First-principles data

[r²SCANh] MnSi2B2O8 (space group Pnma, #62): r2SCANh band gap = 5.87 eV, offset of the lowest direct bandgap above the fundamental bandgap with the r2SCANh hybrid functional = 0.00 eV
[r²SCAN] La5Ru2Bi (103) (space group I4/mcm, #140): γ_surf = 0.72 J/m^2
[r²SCAN+U] trirutile NiTa2O6: max. atomic moment = 1.71 μ_B, magnetisation μ0M = 0.00 T, energetic preference for ferromagnetism over the lowest-lying alternative ordering = -3.8 meV per magnetic atom [experiment: ordered moment 1.6 μB (for Ni, 1.5 K, neutron powder diffraction)]
[r²SCAN] Ca2PbSnTeSe3 (space group Pmmm, #47): K0 = 49 GPa
[HSE06] CaSiP2 (space group I-42d): calculated bandgap energy = 2.06 eV
[r²SCAN] Fe5Si2B (space group I4/mcm, #140): max. atomic moment = 2.34 μ_B, magnetisation μ0M = 0.00 T, absolute value of the spin polarization at EF = 0.00 %, energetic preference for ferromagnetism over the lowest-lying alternative ordering = -5 meV per magnetic atom
[r²SCAN] Na3FeSc2Ir2O9 (space group P-6m2, #187): volume per atom = 11.3 Å^3/atom
[r²SCAN+U] Ni2MoO6 (space group P1): volume per atom = 11.2 Å^3/atom
[r²SCAN] Ba4SnIr2O12 (0001) (space group R-3m, #166): γ_surf = 0.45 J/m^2
[r²SCAN+U] CaMnSiO5 (space group C2/c, #15): E_form = -2.79 eV atom⁻¹
[r²SCAN] Sr3Sc2O6 (111) (space group Cmcm, #63): ionisation energy = 4.65 eV
[r²SCAN+rVV10] Sr2PdO3 (space group Immm, #71): volume per atom = 14.9 Å^3/atom [experiment: volume 15.10 Å³/atom (diffraction)]
[HSE06] ScIn5Al6O18 (space group Pmc21): magnetic moment per atom = 0.00 μB/atom
[r²SCAN] AgCo3Ru4O12 (321) (space group Im-3, #204): γ_surf = 1.57 J/m^2
[r²SCAN] Cu2BeO4 (space group Fd-3m, #227): rigidity modulus = 113 GPa, modulus of elasticity = 286 GPa
[HSE06] Na8MgIn6TiS16 (space group P2/m): volume per atom = 20.6 Å^3/atom